compound; space group; case; method; remark; volume [Å^3/atom]; measured
Ta4VFe3; I4/mmm; -; PBEsol; -; 14; -
rhombohedral Ga₂N₅Sc₂Y; R3m; -; r2SCAN; -; 11; -
monoclinic Au₂InLaZn₂; C2/m; -; PBEsol; doubtful: it relaxed to a cell whose proportions differ from the given one's by over 8%; 20; -
orthorhombic Ag₂HgSe₂SiTe₂; Fmm2; -; PBEsol; -; 28; -
rhombohedral HfO₃Zn; R-3; pressurized to 6 GPa; PET-OMat-S (machine-learned potential); -; 11; -
tetragonal RhZr₂; I4/mmm; -; r2SCAN; -; 19; -
orthorhombic GeSi₃; Pmmn; -; PBEsol; -; 21; -
tetragonal Al₈Pb; I4/mmm; -; PET-MAD-S 1.6 (machine-learned potential); -; 18; -
orthorhombic Co₃Fe₅Ti; Imm2; -; SevenNet-l3i5 (machine-learned potential); -; 12; -
Sc3Cd2In; P4/mmm; +2.4% biaxial strain in the (100) plane; PBEsol; -; 22; -
orthorhombic Au₂BaHfTe₄; I222; -; HSE06; -; 35; -
cubic Pt₃Ta; Pm-3m; -1% equibiaxial strain in (110); PBEsol; -; 15; unstrained Pt3Ta (Pmmn): volume = 15.39 Å³/atom (diffraction)
trigonal AsBaBiMg₂; P3m1; -; PBEsol; -; 30; -
rhombohedral Au₃In₂; R-3m; -; LDA; -; 21; -
tetragonal Nb₈Re; I4/mmm; pressurized to 16 GPa; PET-OMat-S (machine-learned potential); -; 17; -
Cd4Mg3S2Se5; R3m; -; vdW-DF3-opt1; -; 21; -
rhombohedral Al₂C₂NTi₅; R-3m; -; PBEsol; -; 13; -
tetragonal Ca₂CdIr₄Si₃; P-4m2; -; r2SCAN; -; 18; -
monoclinic CuF₆GaK; C2; -; PBEsol; -; 15; CuF6GaK (P21/c): volume = 13.52 Å³/atom (diffraction)
tetragonal Cr₃V₂; I4/mmm; -2% equibiaxial strain in (001); PET-OMat-S (machine-learned potential); -; 12; -
TaMoW2Co8; P3m1; -; BEEF-vdW; -; 12; -
orthorhombic Al₃Ca₂Ga₅; Amm2; -; PBEsol; -; 20; -
Mg4CuPdGe2; P-6m2; -; r2SCAN; -; 18; -
orthorhombic CrSbZr; Pnma; ε_[010] = +0.8%, uniaxial; r²SCAN+rVV10; -; 20; -